First-principles data

Formula & Symmetry & Case & Functional & Remark & Result & measured \\
\hline
WTi$_3$Si$_3$Ge & Pm & - & PET-OMat-S (machine-learned potential) & without LO-TO splitting & highest phonon wavenumber at q = 0 (without LO–TO splitting) 408 cm-1 & - \\
rock-salt AlN & - & - & PBEsol+D3(BJ) & - & computed direct band gap 5.795 eV & AlN (F-43m): smallest direct gap 5.93 eV (film, spectroscopic ellipsometry) \\
D022 NbAl$_3$ & I4/mmm & - & optB88-vdW & - & ΔH$_f$ -0.43 eV per atom & - \\
ordered Sn$_{0.375}$Si$_{0.625}$ & R3m & at 8 gigapascals & r²SCAN+rVV10+SOC & doubtful: the gap is so narrow that the bands may be crossed or inverted & computed band gap E$_g$ 0.07 eV & - \\
ZnCdHg2SeTe3 & Pmm2 & - & PET-OMat-S (machine-learned potential) & - & polycrystalline shear wave velocity 1.528 km/s; Debye temperature from elastic constants 158.5 K & - \\
K5RbTe2F2 & I4/mmm & - & r2SCAN meta-GGA & - & ΔH$_f$ -1.94 eV per atom & - \\
MgScNO & Pmma & - & DFT (PBEsol) & - & CBM effective mass 0.71 m_0 & - \\
ScGe2TaO8 & I-4m2 & - & DFT (PBEsol) & - & CBM effective mass 1.25 m_0 & - \\
CaMg7O8 & P3m1 & - & DFT (PBEsol) & - & c$_{13}$ 94.99 GPa; c$_{33}$ 84.47 GPa; c$_{44}$ 58.29 GPa; Poisson's ratio (Hill) 0.354; longitudinal sound velocity v$_l$ (polycrystalline) 7.011 km/s; polycrystalline shear wave velocity 3.337 km/s & - \\
TiRhAs & F-43m & - & r2SCAN meta-GGA & - & CBM effective mass 0.62 m_0 & - \\
SrBi$_2$ZrO$_6$ & R-3 & - & MACE-MPA-0 (machine-learned potential) & - & c$_{44}$ 36.13 GPa; Poisson's ratio (Hill) 0.277; longitudinal sound velocity v$_l$ (polycrystalline) 4.330 km/s; polycrystalline shear wave velocity 2.406 km/s; Debye temperature from elastic constants 310.9 K & - \\
RbAuSe & Cmcm & - & LAK & - & V/N 34.2 Å³ per atom & volume 31.76 Å³/atom (diffraction) \\
PdSn & P6$_3$/mmc & - & HSE06 hybrid DFT & - & ΔH$_f$ -0.63 eV per atom & - \\
BeCdHgS$_3$ & P3m1 & - & HSE06 hybrid DFT & - & computed band gap E$_g$ 1.90 eV & - \\
La$_5$AuS$_8$ & I-4 & - & SCAN & - & CBM effective mass 0.76 m_0 & - \\
K$_2$CoF$_2$Br$_2$ & C2/m & ε$_{biax}$ = +2% in the (001) plane, all other strains zero & r2SCAN meta-GGA & without LO-TO splitting & highest phonon wavenumber at q = 0 (without LO–TO splitting) 466 cm-1 & - \\